Computed values

formula & symmetry & functional & remark & result & measured \\
\hline
copper gallium oxide (CuGaO$_2$) & P4/mmm, tetragonal & MACE-MPA-0 (machine-learned potential) & without LO-TO splitting & highest-frequency Γ mode without LO–TO splitting 475 1/cm & CuGaO2 (rhombohedral delafossite, R-3m): highest zone-centre phonon = 729 cm⁻¹ (Raman spectroscopy) \\
SnAu$_4$SiSb$_4$ & Amm2, orthorhombic & r²SCAN+rVV10 & doubtful: it includes the strain energy of another functional's geometry & formation energy per atom 0.2 eV/atom & - \\